{"compound": "CrReO6 (chromium rhenium oxide)", "space_group": "P1", "method": "DFT (r2SCAN)", "largest atomic magnetic moment [μ_B]": 0.67, "saturation magnetisation μ_0M_s [T]": 0.00, "energy by which FM order is favored over the best competing order [meV per magnetic atom]": -46}
{"compound": "La13Mn2Ag4", "space_group": "Immm", "method": "DFT (r2SCAN)", "largest atomic magnetic moment [μ_B]": 3.69, "saturation magnetisation μ_0M_s [T]": 0.00, "modulus of the electron spin polarization P(EF) [%]": 0.0, "energy by which FM order is favored over the best competing order [meV per magnetic atom]": -119}
{"compound": "intermetallic NpOs2", "space_group": "Fm-3m", "experimental value": "NpOs2 (Fd-3m): ordered moment = 0.4 μB (polycrystal, for Np, Mössbauer hyperfine field), saturation moment per atom = 0.13 μB (0 K)", "method": "r²SCAN+rVV10", "largest atomic magnetic moment [μ_B]": 2.38, "saturation magnetisation μ_0M_s [T]": 0.37, "modulus of the electron spin polarization P(EF) [%]": 49, "energy by which FM order is favored over the best competing order [meV per magnetic atom]": 45}
{"compound": "Pb2NiF6 (lead nickel fluoride)", "space_group": "I4/mmm", "method": "DFT (r2SCAN)", "largest atomic magnetic moment [μ_B]": 1.68, "saturation magnetisation μ_0M_s [T]": 0.00, "energy by which FM order is favored over the best competing order [meV per magnetic atom]": -88}